We ran r2SCAN+rVV10 on rubidium silver scandium fluoride (Rb₂AgScF₆) (Fm3̄m, No. 225) and found that its average volume per atom is 16.8 Å^3/atom.
We ran r2SCAN on K2S2O7 (C2) and found that its average volume per atom is 16.5 Å^3/atom. In the lab, K2S2O7 (C2/c) shows a volume of 14.95 Å³/atom (diffraction).
When lithium beryllium antimonide (LiBeSb) (F4̄3m, No. 216) (temperature: 300, grain: 50) is calculated with Boltzmann equation in r2SCAN, the lattice thermal conductivity (κxx + κyy + κzz)/3 at 300 K (r2SCAN, BTE) is 10.11 W/m·K and the phonon thermal conductivity for 50 nm grains at 300 K calculated with r2SCAN is 5.0 W/m·K.
When cesium sodium germanide (Cs₃NaGe₄) (Cmcm, No. 63) is calculated with r2SCAN, the average volume per atom is 40.3 Å^3/atom.
We ran r2SCAN, of the electrons alone, at long wavelengths on alpha-hexaboron monoxide and found that its RI is 2.364 and its birefringence is 0.143.
When hafnium(IV) sulfide (I4/m, No. 87) is calculated with r2SCAN, the net spin moment is 0.00 μB per atom.
When rubidium gold telluride (RbAuTe₂) (P4/mbm, No. 127) is calculated with a model fitted to full electron-phonon transport (PBEsol, on bands fitted to HSE06's, with spin-orbit coupling), the n-type PF_max (averaged over directions, model fitted to full electron-phonon matrix elements) is 16 μW/(cm K²).
We ran r2SCAN+rVV10 on BaHgSbP (P4/nmm, No. 129) and found that its solar absorptance of a flat surface is 51 %, its negative of the ratio of the real to the imaginary part of the permittivity at 633 nm is 0.00 and its reflectivity R(λ = 633 nm) is 36 %.